When Al3GaIn2N6 (Cm, monoclinic) (+3% [100]/[010] shear strain) is calculated with DFT (PBE), the calculated bandgap is 1.64 eV. We ran DFT (PBE) on Na3As-type AsRb3 (-1% biaxial strain parallel to (0001)) (remark: without LO-TO splitting) and found that its highest phonon wavenumber at q = 0 (without LO–TO splitting) is 97 cm⁻¹. When unstrained O2Ti (rutile, P42/mnm) is measured, the static permittivity is 85 (ceramic). We ran DFT (PBEsol) on rutile O2Ti (P4_2/mnm, tetragonal) (+1.5% [100]/[001] shear strain) (remark: doubtful) and found that its static dielectric constant ε0 is 528.2. We ran DFT (r2SCAN) on Ruddlesden–Popper Ba3O7Sn2 and found that its calculated bandgap is 2.62 eV. When BiLa2O6Sc (Fm-3m, cubic) is calculated with DFT (PBEsol), the formation energy from the elements is -2.52 eV atom⁻¹. When N2NbTa (P3m1, trigonal) is calculated with MACE-MPA-0 (machine-learned potential), the GH is 42.82 GPa, the Young's modulus E in the Hill approximation is 120.8 GPa, the C11 is 280.6 GPa, the C12 is 198.5 GPa, the C13 is 195.5 GPa and the C33 is 301.7 GPa. When Pb2ZrTiO6 (Pmm2) is calculated with DFT (PBE), the mean atomic volume is 14.3 Å3/atom. When CHf4N3 (C2/m, monoclinic) (starting from C2/m structure 1) is calculated with DFT (PBE), the mean density of states in a window of roughly ±0.4 eV centred on EF is 0.255 states/eV per atom. We ran RPBE+D3 on Ga3In5N8 (P-4, tetragonal) (remark: doubtful: it includes the strain energy of another functional's geometry) and found that its formation energy from the elements is -0.02 eV atom⁻¹. We ran Tersoff (force field) on GeSi3 (Fmm2, orthorhombic) (uniaxially strained by -1.5% along [001], zero transverse strain) and found that its wavenumber of the lowest-lying optical phonon at the Brillouin zone centre (negative if imaginary) is 205.9 cm⁻¹. When AlGaInN3 (P3m1, trigonal) ((0001) plane strained biaxially by +1.5%, remaining dimensions unchanged) is calculated with DFT (PBEsol), the strain energy per atom is 6.417 meV/atom and the average in-plane stress (σxx + σyy)/2 (tensile > 0) is 5.555 GPa. We ran PET-OMAD-S (machine-learned potential) on Se3TeZn4 (P-43m, cubic) and found that its longitudinal sound speed in the polycrystalline material is 4.142 km s⁻¹, its vt (polycrystal) is 2.208 km s⁻¹ and its Debye temperature from elastic constants is 255.5 K. We ran PBE+U on CoNa4O5Sb (Cmcm, orthorhombic) and found that its highest spin magnetic moment among all atomic sites is 2.700 μB. We ran CHGNet 0.3.0 (machine-learned potential) on AlGaN2 (P3m1, trigonal) (-2.4% biaxial strain parallel to (11-20)) and found that its mean atomic volume is 10.9 Å3/atom. When InN3ScY (I4mm, tetragonal) (-2% biaxial strain parallel to (100)) is calculated with DFT (PBEsol), the strain energy per atom is 12.56 meV/atom and the average in-plane stress (σxx + σyy)/2 (tensile > 0) is -8.063 GPa. When F12K4MnZn3 (R-3m, rhombohedral) is calculated with DFT (r2SCAN), the net spin moment is 0.25 μB/atom. When B2NP (P3m1, trigonal) ([0001] axis strained uniaxially by +2%) is calculated with PET-OMat-S (machine-learned potential), the mean atomic volume is 8.9 Å3/atom. When CdHgZnTe3 (P3m1) (+1.6% uniaxial strain along [11-20], other dimensions held) is calculated with PBE+D3 (remark: doubtful: the gap is so narrow that the bands may be crossed or inverted), the calculated bandgap is 0.14 eV. As measured, PbTe (Fm-3m) has a bulk modulus of 39.8 GPa. We ran PET-OMat-S (machine-learned potential) on rock salt PbTe and found that its incompressibility is 37 GPa. When MoZrC2 (P3m1) is calculated with DFT (PBEsol), the mean density of states in a window of roughly ±0.2 eV centred on EF is 0.467 states/eV per atom. We ran PET-MAD-S 1.6 (machine-learned potential) on B20 NiSi (P213) (-1.6% biaxial strain in the (001) plane) and found that its strain energy per atom is 0.291 meV/atom and its average in-plane stress (σxx + σyy)/2 (tensile > 0) is -0.049 GPa. We ran PET-OMat-S+D3(BJ) (machine-learned potential) on Cd3PbSe4 (Cm, monoclinic) (+2.4% biaxial strain parallel to (100)) and found that its mean atomic volume is 29.6 Å3/atom. We ran PET-MAD-S 1.6 (machine-learned potential) on GeSi2Sn (Pmm2, orthorhombic) (+4.5% [100]/[001] shear strain) (remark: without LO-TO splitting) and found that its highest phonon wavenumber at q = 0 (without LO–TO splitting) is 458 cm⁻¹. We ran DFT (PBE) on Ti2TaNbCo8 (P3m1) and found that its net spin moment is 0.32 μB/atom. When W2SiGe (C2/m) is calculated with DFT (r2SCAN), the mean atomic volume is 14.9 Å3/atom. We ran DFT (PBE) on MgO6Pb2Te (I4/mmm, tetragonal) and found that its lattice parameter along the a axis is 5.709 Å, its c-axis lattice parameter is 8.072 Å, its D_calc is 8.361 g/cm³ and its average distance from each atom to its closest neighbor is 2.142 Å. Experimentally, unstrained MoO6Sr2Zn (I4/m) has a volume of 12.46 Å³/atom (diffraction). We ran DFT (PBEsol) on cubic double perovskite MoO6Sr2Zn (+2.25% biaxial strain parallel to (110)) and found that its mean atomic volume is 12.7 Å3/atom. When LaPbAlNbO6 (F-43m) (-1.5% biaxial strain in the (001) plane) is calculated with DFT (r2SCAN), the D_calc is 7.831 g/cm³, the average distance from each atom to its closest neighbor is 2.067 Å, the minimum first-shell coordination distance d_min of Al is 1.867 Å, the maximum first-shell Al–neighbour separation r_max is 1.936 Å and the ε⊥ (normal to the (001) plane) is 1.612 %. We ran DFT (PBEsol) on AuSbSn8 (C222, orthorhombic) and found that its mean density of states in a window of roughly ±0.2 eV centred on EF is 0.480 states/eV per atom. We ran MACE-MPA-0 (machine-learned potential) on AlGaO6Sc2 (P-6m2, hexagonal) and found that its mean atomic volume is 11.0 Å3/atom. We ran PET-MAD-S 1.6 (machine-learned potential) on AlB2Sb3 (Cmcm, orthorhombic) (remark: doubtful: it includes the strain energy of another functional's geometry) and found that its formation energy from the elements is 0.73 eV atom⁻¹. When InGaAl2P4 (R3m) is calculated with SevenNet-l3i5 (machine-learned potential), the formation energy from the elements is -0.47 eV atom⁻¹.